| Compound | Symmetry | Case | measured | Method | Remark | Result |
|---|---|---|---|---|---|---|
| KLuTe2 | R-3m | - | - | PBEsol | - | volume 33.3 Å³ per atom |
| TaZn3 | P-6m2 | lattice parameters set to TaAu3 values | - | PBEsol | - | density of states within about 0.2 eV of the Fermi level 0.547 states/eV per atom; mean Fermi velocity 5.091 10⁵ m/s; Drude plasma energy (mean over directions) 5.157 eV; Drude plasma energy (in the basal plane) 5.753 eV; Drude plasma energy (along c) 3.687 eV; resistivity times mean free path, ρλ (mean over directions) 11.51 10⁻¹⁶ Ω m² |
| Mn2Au3Cu | P4/mmm | - | - | PBEsol | - | formation energy -0.01 eV per atom |
| SrLa2SnO6 | R3 | - | - | r2SCAN+rVV10 | - | formation energy -3.07 eV per atom |
| Pt6GaSb | Fm-3m | - | - | PBEsol | without LO-TO splitting | highest zone-center phonon frequency 197 cm⁻¹ |
| Ti3MoIr2 | Cmmm | biaxially strained by +1% in the (001) plane | - | HSE06 | without LO-TO splitting | highest zone-center phonon frequency 302 cm⁻¹ |
| LiSrAs | P4/nmm | - | LiSrAs (Pnma): volume = 23.13 Å³/atom (295 K, diffraction) | PBEsol | - | volume 22.8 Å³ per atom |
| In4O5Te | C2/m | - | - | MACE-MPA-0 (machine-learned potential) | without LO-TO splitting | highest zone-center phonon frequency 654 cm⁻¹ |